Ga2AlAs3 in P3m1, fixed In2AlAs3 cell | DFT-PBEsol | mean distance to the nearest neighbour 2.574 Å | mean distance from the Ga site to its 4 nearest neighbours 2.576 Å
Pb2HfZrO6 in R3m, at 3 GPa | DFT-PBE | lattice constant a 5.869 Å | lattice constant c 14.58 Å | density 8.938 g/cm³ | mean distance to the nearest neighbour 2.120 Å | shortest distance from Zr to its first shell of neighbours 2.040 Å | longest distance from Zr to its first shell of neighbours 2.174 Å
MgCdB4C4 in P2/m | SevenNet-0 (machine-learned potential) | bulk modulus 149 GPa
Sn4C9Si3 in P3m1 | DFT (LDA) | density of states within about 0.4 eV of the Fermi level 0.100 states/eV per atom
NiGeAs in F-43m | DFT-PBE | formation energy -0.1 eV/atom
Si5C3Ge2 in R3m, +0.5% biaxial strain in the (0001) plane | DFT (LDA) | calculated band gap 0.0 eV
KLuS2 in R-3m | r²SCAN+rVV10 | volume 24 Å³/atom; vs experimental value: volume 24.61 Å³/atom (301 K, diffraction)
CoNi2Si6 in I4/mmm, -0.5% (110) biaxial strain | DFT-PBE | volume 13 Å³/atom
TiPdS4 in P2/m | rVV10 | bulk modulus 43 GPa
In2AlB3P6 in P-6 | rev-vdW-DF2 (remark: doubtful) | density of states within about 0.4 eV of the Fermi level 0.078 states/eV per atom
PbBi2Se4, nanosheet, in-plane uniaxial ε = +1%, ⊥ shortest lattice translation | DFT-PBEsol | mean electron effective mass 0.11 m_e
Al3AsSb2 in Imm2, +2.4% biaxial strain in the (001) plane | GW (G0W0 from PBEsol) | calculated smallest direct gap 1.677 eV
rutile TiO2 in P42/mnm, -1.6% uniaxial strain along [001] | GFN1-xTB (tight binding) | calculated smallest direct gap 1.525 eV; vs experimental value: unstrained TiO2 (rutile, P42/mnm): smallest direct gap 3.2 eV
YLaSi2O7 in C2 | HSE06@PBE | calculated band gap 6.7 eV
NbSe2, nanosheet, ε_biax = +2% in plane | DFT-PBE | work function 5.6 eV
Sr2TiSnO6 in P4/mmm, sheared by +4.5% between the [110] and [001] axes | DFT-r2SCAN | calculated smallest direct gap 3.270 eV
RbKCa2F6 in Fm-3m, +3% strain along the [001] axis, no transverse cell relaxation | DFT-r2SCAN | uniaxial stress, positive in tension 3.201 GPa
HfZrO4 in Pc, at 3 GPa | DFT-PBE | volume 12 Å³/atom
Ge6Sn2Se7Te in Pm | DFT-r2SCAN | lattice constant a 9.954 Å | lattice constant b 4.029 Å | lattice constant c 10.86 Å | density 5.531 g/cm³ | mean distance to the nearest neighbour 2.656 Å | β of the conventional cell 111.1 °
Zn2SSe in P3m1, +3% strain applied along the [11-20] axis | DFT-r2SCAN | mean electron effective mass 0.16 m_e
MgSn2O5 in Cmcm | rigid-ion Morse (force field) | volume 13 Å³/atom
skutterudite BaFe4Sb12 | DFT-PBE (remark: doubtful) | density of states within about 0.4 eV of the Fermi level 0.526 states/eV per atom | spin polarisation near the Fermi level -63.86 %
BaSr2Zr3O9 in P4/mmm | DFT-r2SCAN | formation energy -3.6 eV/atom
GeSc2Se2Te2 in I-4m2, +2% biaxial strain in the (001) plane | DFT-r2SCAN | volume 27 Å³/atom
FeCrSi2 in P2_1 | DFT-PBE | density of states within about 0.2 eV of the Fermi level 0.764 states/eV per atom | spin polarisation near the Fermi level -15.87 % | largest spin moment on one atom 0.697 μB
Ag3Zn3Sn2 in Pm | MACE-MPA-0 (machine-learned potential) | formation energy 0.0 eV/atom
RbSO2F in P2_1/m, +2% (001) biaxial strain | SevenNet-0 (machine-learned potential) | volume 22 Å³/atom; vs experimental value: unstrained RbSO2F (P21/m): volume 19.46 Å³/atom (diffraction)
Hg2STe in P6_3mc | DFT-PBEsol (remark: without LO-TO splitting) | highest zone-center phonon frequency 253 cm-1
Ge2SeTe in Pmn21 | DFT-r2SCAN | hole mass (harmonic mean over directions) 0.204 m_e
Ag2InSn in P3m1, -1.6% (0001) biaxial strain | PET-MAD-S 1.6 (machine-learned potential) | volume 21 Å³/atom
NaCuFeF6 in P321 | DFT-r2SCAN | net magnetic moment 0.4 μB/atom
GaAlP2 in R3m | DFT-PBEsol (remark: without LO-TO splitting) | highest zone-center phonon frequency 438 cm-1